DFT results

DFT-r2SCAN predicts that triclinic Na22Ge4S9 (space group P1) has a volume per atom of 25.4 Å3/atom. DFT-r2SCAN predicts that cubic Ti6Ta2Co17Al7 (space group Fm-3m) has a volume per atom of 12.4 Å3/atom. Experiment gives PbS (Fm-3m) a volume of 25.98 Å³/atom (200 K, diffraction). HSE06+D3 gives orthorhombic PbS (space group Pnma) a volume per atom of 24.9 Å3/atom. DFT-r2SCAN gives orthorhombic CuNbS3 (space group Pnma) a volume per atom of 21.3 Å3/atom. DFT-r2SCAN predicts that rhombohedral Sc2BO2 (space group R-3m) has a volume per atom of 10.9 Å3/atom. r2SCAN+U gives trigonal Ba4HgFe3(SO4)8 (space group P-3) a volume per atom of 13.9 Å3/atom. When Al2O3 (R-3c) is measured, the volume is 8.47 Å³/atom (diffraction). DFT-r2SCAN predicts that hexagonal Al2O3 (space group P6_3/mmc) has a volume per atom of 9.0 Å3/atom. DFT-r2SCAN predicts that Sc3O4F (space group Cmc21) has a volume per atom of 13.4 Å3/atom.